WMoS4 [Cm], sheet, 2 layers by DFT-LDA → calculated band gap 1.1 eV [measured: WMoS4 (alloy, P63/mmc): optical gap = 1.87 eV (1 layer, reflectance contrast at room temperature)]
HfSSe [P3m1], sheet, 2 layers by PET-OMat-S+D3(BJ) (machine-learned potential) → cleaving energy 0.4 J m-2
In4TeSe2S [Pm], sheet, 1 layer by DFT-LDA (remark: doubtful) → conduction band minimum below the vacuum level 4.8 eV
Al2AsSb [R3m] by GGA-PBEsol → hole conductivity effective mass (directional harmonic mean) 0.170 m₀
Sc3InN4 [C2/m] by GGA-PBE → calculated band gap 0.7 eV
Fe3Sn(0001) slab [P6_3/mmc], 8.5 Å film by r2SCAN meta-GGA (remark: doubtful: it includes the strain energy of another functional's geometry) → surface energy σ 1.4 J m-2
Hg4ZnSe5(11-20) slab [R3m], 8.5 Å film by GGA-PBE (remark: doubtful: it includes the strain energy of another functional's geometry) → surface energy σ 0.1 J m-2
YSc2AlN4 [R3m] by GGA-PBEsol → cell parameter a 3.175 Å, c-axis length 30.86 Å
KRbSn2O3 [R-3m] by GGA-PBEsol → CBM effective mass 0.27 m₀
LaPt2GeSi(100) slab [P4/nmm], 4.4 Å film by GGA-PBE → mean nearest-neighbour distance 2.553 Å, film thickness measured between the outermost atomic centers 2.834 Å, shortest interatomic distance d_min 2.446 Å
Hf2SSe2Te [P3m1], Sb substituting for Te, 1 in 4 by r2SCAN meta-GGA (remark: doubtful: the average over energy may be far from the value at the Fermi level itself, and can even change the other way) → N(E) within ~0.4 eV of E_F 0.177 states/eV per atom
Ni4GeSi3 [R3], Ag at the Ni position (Ag_Ni) (next to 1 Ge, 6 Ni and 6 Si), 1 in 16 by GGA-PBE → substitutional energy 2.3 eV
HfZrSi2O8 [I-4m2], neutral Si monovacancy (V_Si) (site 2 of 2), 36-atom cell, from the pure elements by GGA-PBE → energy of formation 14.7 eV
Na2SO4 (V) by WC (remark: doubtful) → hole conductivity effective mass (directional harmonic mean) 4.770 m₀
CoCl2 [C2/m] by r2SCAN0 → calculated widest band gap in the vicinity of the Fermi level 5.586 eV, calculated HOMO-LUMO gap 5.586 eV, max. atomic spin moment m_s 2.728 μ_B [measured: CoCl2 (R-3m): optical gap = 3.35 eV (single crystal, charge-transfer absorption edge); CoCl2 (rhombohedral, R-3m): ordered moment = 3.1 μB (for Co, neutron diffraction)]
SiAl2 [P-3m1] by GGA-PBE → cell parameter a 2.842 Å, c-axis length 6.731 Å
Zn2Ge2AsP3 [C2] by r2SCAN+D3(BJ) → mean atomic volume 20 Å^3/atom
6H-SiC, Sb at the Si position (Sb_Si) (site 2 of 3), 1 in 24 by GGA-PBE (remark: doubtful) → substitutional energy 4.5 eV
GeSnSSe [R3m] by r2SCAN meta-GGA → mean atomic volume 25 Å^3/atom
Mg3ICl5 [P31m], sheet, 1 layer by r2SCAN+D3(BJ) → cleaving energy 0.2 J m-2
3R-GaSe, 2D sheet, 1 layer by PBE0@PBE → conduction band minimum below the vacuum level 3.2 eV [measured: GaSe (phase not stated): electron affinity = 3.35 eV]
SnSSe [I41md], neutral Se interstitial, 24-atom cell, from the pure elements by PET-OMat-S (machine-learned potential) → energy of formation 1.2 eV
MnSb4, thin (110)-oriented layer, about 8 Å thick, with Bi for the outermost Sb by GGA-PBE → mean nearest-neighbour distance 2.738 Å, thickness t measured between outermost atomic centres 7.675 Å, distance from a substituted site to the nearest host atom in the film 2.817 Å
Al3PAs2 [I-4m2], (100) surface, 3.9 Å film by GGA-PBEsol → calculated smallest direct gap 2.091 eV